First-principles data

With PET-MAD-S 1.6 (machine-learned potential), we obtain for a neutral S interstitial in Cd3Zn3SSe5 (P1) (24-atom cell, from the pure elements) a formation energy of 1.5 eV.

With DFT-r2SCAN, we obtain for Rb2Li2SeTe (P4mm, no. 99) a bulk modulus of 22 GPa.

With DFT-PBEsol, we obtain for a (101)-oriented surface of V2Co2Zn (P4/mbm, no. 127) (t_film = 9.9 Å) a work function of 4.1 eV.

Calculations on Sc5SnTe5 (C2/m, no. 12) with SevenNet-l3i5 (machine-learned potential) yield a lowest optical phonon at the zone centre (negative if imaginary) of 37.85 cm⁻¹.

Calculations on the (11-20) surface of Cd2HgS3 (P3m1) (6.2 Å film) with PBE0@PBE yield an ionization energy of 6.8 eV.

Calculations on a neutral missing Sn atom (site 1 of 3) in La2Pd3IrSn4 (P-4m2, no. 115) (pure-element reservoirs, 30-atom supercell) with DFT-HSE06 (remark: doubtful: it includes the strain energy of another functional's geometry) yield a formation energy of 2.4 eV.

Calculations on neutral P on the Zn site in AcZn2PN4 (I-42m, no. 121) (pure-element reservoirs, 32-atom supercell) with DFT-r2SCAN yield a formation energy of 2.5 eV.

With DFT-PBEsol, we obtain for the (100) surface of LaPdGeN (P4/nmm) (3.9 Å film) a work function of 2.9 eV.

Calculations on a (010)-oriented surface of Pt5AgZn6 (Cmmm, no. 65) (t_film = 6.0 Å) with vdW-DF2 (remark: doubtful) yield a work function of 5.1 eV.

With DFT-HSE06, we obtain for a (10-10) film of Ca2Cu3 (about 11 Å thick, with Eu for the outermost Ca) a spin polarisation near the Fermi level of -8.17 % and a largest spin moment on one atom of 6.997 μB.

Calculations on Zn2InPN4 (Pmn2_1, no. 31) with DFT-HSE06 yield a lattice constant a of 6.378 Å, a lattice constant b of 5.531 Å and a lattice constant c of 5.223 Å.

With HISS, we obtain for the (0001) surface of YLuO3 (R-3) (19.8 Å film) a calculated smallest direct gap of 4.143 eV.

With r2SCAN+SOC, we obtain for Pt5Au (P4/mmm) (remark: doubtful: it includes the strain energy of another functional's geometry) a formation energy of 0.0 eV/atom.

Calculations on TiTaAlN (P-6m2) with DFT-HSE06 yield a calculated band gap of 0.0 eV.

Calculations on Li3CeBi2 (P-3m1) with DFT-HSE06 (remark: doubtful: it includes the strain energy of another functional's geometry) yield a formation energy of -1.0 eV/atom.

Experiment gives CaSi2O5 (P-1) a formation enthalpy of -3.217 eV per atom (by high-temperature oxide melt calorimetry). Calculations on triclinic CaSi2O5 with MACE-MPA-0 (machine-learned potential) yield a formation energy of -3.0 eV/atom.

With DFT-r2SCAN, we obtain for the (010) surface of MgBe2Te3 (Cc) (12.6 Å film) an ionization energy of 5.5 eV.

With HISS, we obtain for S replacing O (4-fold site) in M-type GdTaO4 (C2/c, no. 15) (1 of 16 replaced) a calculated widest gap near the Fermi level of 5.462 eV, a calculated gap between filled and empty levels of 5.462 eV, a net spin moment of the cell of 28 μB and a largest spin moment on one atom of 6.940 μB.

With DFT-HSE06, we obtain for a thin (001)-oriented layer of IrRh2 (t ≈ 11 Å, outermost Ir atoms replaced with Ni) a calculated band gap of 0.0 eV.

Calculations on the (10-10) surface of TiNb2C (P63/mmc) (5.3 Å film) with r2SCAN+SOC yield a density of states within about 0.2 eV of the Fermi level of 0.799 states/eV per atom.

With DFT-PBEsol, we obtain for Sr3IrO6 (C2/m) a spin polarisation near the Fermi level of 34.06 % and a largest spin moment on one atom of 1.486 μB.

Calculations on a (11-20)-oriented surface of CoAl (P3m1, no. 156) (t_film = 6.7 Å) with DFT-r2SCAN yield a mean distance to the nearest neighbour of 2.402 Å, a distance between the film's outermost nuclei of 5.703 Å and a shortest distance between two atoms of 2.329 Å.

With rev-vdW-DF2, we obtain for HfZrW4O16 (C2/m, no. 12) a mean distance from Zr to its 6 nearest neighbours of 2.082 Å and a mean distance from Hf to its 6 nearest neighbours of 2.062 Å.

With DFT-HSE06, we obtain for Al replacing Cd in Pb2CdSnSe4 (P2/m, no. 10) (1 of 4 replaced) (remark: doubtful: it includes the strain energy of another functional's geometry) a substitution energy of 0.2 eV.

With DFT-PBEsol, we obtain for a neutral missing Pt atom in Mg3Pt2Au (P4/mmm, no. 123) (pure-element reservoirs, 54-atom supercell) a formation energy of 1.8 eV.

With DFT-HSE06, we obtain for a 2D slab of Mo2SeS3 (remark: doubtful) an ionization energy of 6.4 eV.

With TASK, we obtain for Ga8Te5S3 (P3m1, no. 156) a calculated widest gap near the Fermi level of 0.734 eV and a calculated gap between filled and empty levels of 0.734 eV.

Calculations on Se4TeO (C2) with r2SCAN+rVV10 (remark: doubtful: the cell and its end members may not have kept one structure) yield an energy of mixing from Se2Te and Se2O in the C2 structure of 38.77 meV/atom.

Calculations on Cl replacing F in FrRhF6 (R-3, no. 148) (1 of 18 replaced) with DFT-HSE06 (remark: doubtful: the cells may differ in a second way, such as a distortion that only some of them made, so their differences needn't come from the stated change) yield a substitution energy of 1.6 eV.

Calculations on a (11-20)-oriented surface of BaPd2Ge (R-3m, no. 166) (t_film = 13.1 Å) with MS1 yield a density of states within about 0.2 eV of the Fermi level of 0.538 states/eV per atom.

Calculations on the (110) surface of V2NiCu (P4/mmm) (5.3 Å film) with DFT-HSE06 yield a work function of 4.1 eV.

With DFT-r2SCAN, we obtain for a (001)-oriented surface of IrInO4 (P2_1/c, no. 14) (t_film = 7.8 Å) (remark: doubtful: the smearing may have much effect on the result) a work function of 5.7 eV.